r2SCAN gives a (111)-oriented In$_{2}$Hf$_{6}$N surface (Fm$\bar{3}$m, #225) (remark: on (111), next to Hf, at a higher saddle than the lowest, with the bond at 1.08 Å) an E$_{TS}$ for H$_{2}$ dissociation in r2SCAN of -0.46 eV.

r²SCAN+rVV10 predicts that CaCd4O5 (P-6m2) has a crystal density of 6.17 g/cm3, a decomposition energy (negative if stable) of 90 meV/atom and an E$_{coh}$ per atom of 3.79 eV per atom.

r²SCAN+rVV10 predicts that $\mathrm{P_{i}}$ in In$_{4}$BiTe$_{3}$ (I4/mmm, #139) has a relaxation volume Ω$_{rel}$ of an interstitial phosphorus atom of 35.5 Å^3 and a Δμ$_{tot}$ of the cell upon incorporation of a single P atom of 0.00 μ_B.

r²SCAN+rVV10 gives the (12-32) surface of Y2ReAl3 (R-3m) a vacuum work function of 3.72 eV.

r²SCAN+rVV10 gives Ba$_{3}$Ge$_{2}$S$_{7}$ (P2$_{1}$/c, #14) a crystal density of 4.01 g/cm3, a decomposition energy (negative if stable) of 6 meV/atom and an E$_{coh}$ per atom of 4.60 eV per atom.

r2SCAN gives a (331)-oriented Zn$_{6}$Ru surface (Fm$\bar{3}$m, #225) a surface energy γ of 1.38 J/m^2.

r2SCAN gives a (10$\bar{1}$4)-oriented Ni$_{6}$Nb$_{7}$ surface (R$\bar{3}$m, #166) a vacuum work function of 3.97 eV.

HSE06+D3 gives Dy2S3 (Pnma) a V/N of 20.4 A^3/atom. Experimentally, it has a volume of 21.38 Å³/atom (diffraction).